Crystal  Space group  Case  measured  Theory  Result
Na3Cr2CoO6  C2/m  -  -  PBE+U  cell parameter a 13.76 Å; lattice constant b 2.989 Å; c-axis length 6.373 Å; angle β between the conventional lattice vectors a and c 108.3 degrees
K2CO3  P63/mmc  +3% uniaxial strain along [0001]  unstrained K2CO3 (P21/c): density = 2.42 g/cm³ (293 to 298 K); unstrained K2CO3 (α, P63/mmc): a = 5.7, c = 7.31 Å (823 K)  PBE  cell parameter a 5.752 Å; c-axis length 7.349 Å; crystallographic density D_x 2.179 g cm⁻³; average nearest-neighbor distance 1.808 Å; shortest K–X distance (X in the first shell) 2.727 Å; maximum first-shell K–neighbour separation r_max 2.898 Å
beta-GaAlO3  -  +2.4% biaxial strain in the (010) plane  -  PBE  cell parameter a 12.57 Å; lattice constant b 2.989 Å; c-axis length 5.899 Å; crystallographic density D_x 4.459 g cm⁻³; average nearest-neighbor distance 1.835 Å; shortest Al–X distance (X in the first shell) 1.780 Å
Zn8S7Se  P3m1  at 20 GPa  -  PBEsol  cell parameter a 3.591 Å; c-axis length 23.57 Å; crystallographic density D_x 5.213 g cm⁻³; average nearest-neighbor distance 2.195 Å; shortest Se–X distance (X in the first shell) 2.273 Å; maximum first-shell Se–neighbour separation r_max 2.289 Å
Ta2NbSi6  C222  -  -  PBE  cell parameter a 4.807 Å; lattice constant b 8.330 Å; c-axis length 6.599 Å; crystallographic density D_x 7.834 g cm⁻³; average nearest-neighbor distance 2.583 Å; shortest Nb–X distance (X in the first shell) 2.614 Å
NbRuCoAl  P4mm  -1% uniaxial strain along [001]  -  PBEsol  cell parameter a 3.070 Å; c-axis length 5.751 Å; crystallographic density D_x 8.577 g cm⁻³; average nearest-neighbor distance 2.581 Å; shortest Ru–X distance (X in the first shell) 2.605 Å; maximum first-shell Ru–neighbour separation r_max 3.070 Å
AgAsS2  R-3, no. 148  -  a = 13.967, c = 9.135 Å (trechmannite, synthetic, hexagonal axes), density = 4.77 g/cm³ (trechmannite, synthetic, X-ray density)  PBEsol  cell parameter a 13.74 Å; c-axis length 9.018 Å; crystallographic density D_x 5.004 g cm⁻³; average nearest-neighbor distance 2.339 Å; shortest Ag–X distance (X in the first shell) 2.546 Å; maximum first-shell Ag–neighbour separation r_max 2.690 Å
LuCoO3 perovskite  Pnma  -  a = 5.416, b = 7.294, c = 5.067 Å (diffraction, on the paper's own axes)  PBE+U  cell parameter a 5.434 Å; lattice constant b 7.299 Å; c-axis length 5.067 Å
K2SbNbO6  Pmm2, no. 25  -  -  PBEsol  cell parameter a 3.979 Å; lattice constant b 7.929 Å; c-axis length 4.005 Å; crystallographic density D_x 5.111 g cm⁻³; average nearest-neighbor distance 2.126 Å; shortest Nb–X distance (X in the first shell) 1.885 Å
tantalum tungsten carbide TaWC2  P4/mmm, no. 123  +1.5% biaxial strain in the (001) plane  -  PBEsol  cell parameter a 3.149 Å; c-axis length 4.386 Å; crystallographic density D_x 14.85 g cm⁻³; average nearest-neighbor distance 2.193 Å; shortest Ta–X distance (X in the first shell) 2.193 Å; maximum first-shell Ta–neighbour separation r_max 2.227 Å
AlSb  Cmcm  -  AlSb (zincblende, F-43m): density = 4.22 g/cm³  PBEsol  cell parameter a 5.600 Å; lattice constant b 6.312 Å; c-axis length 5.188 Å; crystallographic density D_x 5.387 g cm⁻³; average nearest-neighbor distance 2.797 Å; shortest Sb–X distance (X in the first shell) 2.797 Å
barium copper chromium fluoride Ba2CuCrF8  Fmmm, no. 69  -1.5% biaxial strain in the (100) plane  -  PBE  cell parameter a 8.506 Å; lattice constant b 8.782 Å; c-axis length 11.02 Å; crystallographic density D_x 4.375 g cm⁻³; average nearest-neighbor distance 2.066 Å; shortest F–X distance (X in the first shell) 1.937 Å
V5Si2C  I4/mcm, no. 140  -  -  PBE  cell parameter a 9.175 Å; c-axis length 4.527 Å
gadolinium scandate  Pnma, no. 62  +3% biaxial strain in the (001) plane  GdScO3 (orthorhombic perovskite, Pnma): a = 5.481, c = 7.929 Å (Pbnm setting, on the paper's own axes); unstrained GdScO3 (perovskite, Pnma): density = 6.638 g/cm³ (from unit-cell volume)  PBE  cell parameter a 5.957 Å; lattice constant b 8.266 Å; c-axis length 5.385 Å; crystallographic density D_x 6.268 g cm⁻³; average nearest-neighbor distance 2.157 Å; shortest Gd–X distance (X in the first shell) 2.269 Å
ordered Ba0.5Sr0.5ZrO3  P4/mmm, no. 123  +2.4% biaxial strain in the (001) plane  -  PBEsol  cell parameter a 6.028 Å; c-axis length 4.117 Å; crystallographic density D_x 5.588 g cm⁻³; average nearest-neighbor distance 2.269 Å; shortest Zr–X distance (X in the first shell) 2.058 Å; maximum first-shell Zr–neighbour separation r_max 2.131 Å
sodium thallium iron fluoride NaTl2FeF6  Fm-3m, no. 225  -  -  PBE+U  cell parameter a 8.627 Å
vanadium titanium oxide VTiO3  Pm-3m, no. 221  at 4 GPa  -  PBEsol  cell parameter a 3.769 Å; crystallographic density D_x 4.553 g cm⁻³; average nearest-neighbor distance 2.041 Å
LuScTa2O8  P2  -0.75% biaxial strain in the (001) plane  -  PBEsol  cell parameter a 4.852 Å; lattice constant b 5.635 Å; c-axis length 5.177 Å; crystallographic density D_x 8.335 g cm⁻³; average nearest-neighbor distance 1.959 Å; shortest Sc–X distance (X in the first shell) 2.092 Å
ordered MoS1.5Se0.5  P3m1, no. 156  -0.5% uniaxial strain along [11-20]  -  PBE+D3(BJ)  cell parameter a 3.178 Å; c-axis length 12.24 Å; crystallographic density D_x 5.712 g cm⁻³; average nearest-neighbor distance 2.419 Å; shortest Mo–X distance (X in the first shell) 2.394 Å; maximum first-shell Mo–neighbour separation r_max 2.520 Å
TiPtNi2Si4  Pm  +1.5% uniaxial strain along [001]  -  PBEsol  cell parameter a 5.636 Å; lattice constant b 3.034 Å; c-axis length 6.258 Å; crystallographic density D_x 7.337 g cm⁻³; average nearest-neighbor distance 2.368 Å; shortest Ni–X distance (X in the first shell) 2.316 Å
Co2Ni2Cu intermetallic  R3m, no. 160  -  -  LDA  cell parameter a 2.425 Å; c-axis length 29.98 Å; crystallographic density D_x 9.750 g cm⁻³; average nearest-neighbor distance 2.412 Å; shortest Cu–X distance (X in the first shell) 2.425 Å; maximum first-shell Cu–neighbour separation r_max 2.484 Å
potassium lutetium sulfide  R-3m, no. 166  -  a = 3.949, c = 21.871 Å (301 K, diffraction)  PBEsol  cell parameter a 3.912 Å; c-axis length 21.73 Å; crystallographic density D_x 4.810 g cm⁻³; average nearest-neighbor distance 2.797 Å
CdP2  I4122  -  a = 7.683, c = 4.46 Å (X-ray diffraction); CdP2 (tetragonal): density = 4.19 g/cm³  r²SCAN  cell parameter a 7.750 Å; c-axis length 4.480 Å; crystallographic density D_x 4.303 g cm⁻³; average nearest-neighbor distance 2.344 Å; shortest Cd–X distance (X in the first shell) 2.634 Å; maximum first-shell Cd–neighbour separation r_max 2.634 Å
praseodymium oxychloride  P4/nmm, no. 129  +1.5% biaxial strain in the (001) plane  unstrained PrOCl (PbFCl type, P4/nmm): a = 4.051, c = 6.81 Å  LDA  cell parameter a 3.976 Å; c-axis length 6.574 Å; crystallographic density D_x 6.148 g cm⁻³; average nearest-neighbor distance 2.529 Å; shortest O–X distance (X in the first shell) 2.302 Å; maximum first-shell O–neighbour separation r_max 2.302 Å